Simulation summary

* face-centered tetragonal In (001), 9.2 Å film: PBE+rVV10L workfunction 3.98 eV; vs experimental value: In (tetragonal, In type, I4/mmm): work function = 4.08 eV
* CoMnCTe (100) (Pmn2_1), 7.4 Å film: DFT-PBEsol workfunction 4.41 eV
* AuCu3-type YSn3 (Pm-3m), (111) surface, 8.0 Å film: WC workfunction 4.07 eV
* Mn-Cu compound MnCu2 (P-3m1), (0001) surface, 18.7 Å film: DFT-PBE (remark: doubtful) workfunction 4.98 eV
* titanium tantalum carbide TiTaC2 (R-3m), (11-20) surface, 4.6 Å film: DFT-PBEsol workfunction 4.05 eV
* molybdenum arsenide Mo5As4 (I4/m), (110) surface, 13.5 Å film: DFT-r2SCAN workfunction 4.18 eV
* rock-salt InTe (001), 18.9 Å film: r2SCAN+SOC workfunction 4.39 eV
* zirconium niobium carbide Zr3NbC4 (R-3m), (11-20) surface, 4.9 Å film: DFT-PBE workfunction 3.55 eV
* tantalum niobium vanadium carbide TaNb3V2C6 (C2/m), (100) surface, 13.8 Å film: DFT-PBEsol workfunction 4.21 eV
* Ni-Ag-Sn compound Ni2AgSn (Fm-3m), (110) surface, 4.3 Å film: DFT-PBEsol workfunction 4.56 eV
* lanthanum nickel silicide LaNi2Si2, film with its surfaces parallel to the (100) planes, about 8 Å thick (on the ordered crystal's own axes), with Ca for the outermost La: DFT-PBEsol workfunction 4.12 eV
* CoAl (P-6m2), (11-20) surface, 8.1 Å film: DFT-PBEsol workfunction 4.19 eV
* CSi7 (010) (Cm), 9.1 Å film: DFT-PBEsol workfunction 4.88 eV
* Co-Fe compound CoFe (Pm-3m), (110) surface, 11.7 Å film: DFT (LDA) workfunction 5.23 eV
* tantalum selenide Ta2Se (P4/nmm), (100) surface, 5.0 Å film: rev-vdW-DF2 workfunction 4.02 eV
* tin lead germanide SnPbGe2 (R3m), (11-20) surface, 8.9 Å film: PBE+D3(BJ) workfunction 4.23 eV
* monoclinic Cr3Te4 (110), 7.5 Å film: DFT-PBEsol workfunction 4.68 eV; vs experimental value: Cr3Te4 (C2/m): work function = 5.49 eV (film, 7 nm, synchrotron photoemission)
* Au-Ni-Pd-Sn compound AuNiPdSn (P3m1), (11-20) surface, 6.0 Å film: DFT-r2SCAN (remark: doubtful: the cells may differ in a second way, such as a distortion that only some of them made, so their differences needn't come from the stated change) workfunction 4.62 eV
* titanium vanadium silicide TiVSi4 (Amm2), (010) surface, 5.2 Å film: DFT-PBE workfunction 4.57 eV
* Zr5C2N3 (100) (C2/m), 3.6 Å film: DFT-r2SCAN workfunction 2.68 eV
* Ti-Ag compound Ti2Ag (I4/mmm), (110) surface, 4.0 Å film: DFT (LDA) workfunction 4.12 eV
* Ti4S4TeSe3 (P3m1), freestanding sheet, 1 layer: RPBE workfunction 5.28 eV
* Ag-In-Sn compound Ag2InSn, film with its surfaces parallel to the (010) planes, about 10 Å thick (on the ordered crystal's own axes): DFT-r2SCAN workfunction 4.21 eV
* AgInSn (Amm2), (010) surface, 5.2 Å film: DFT-PBEsol workfunction 4.14 eV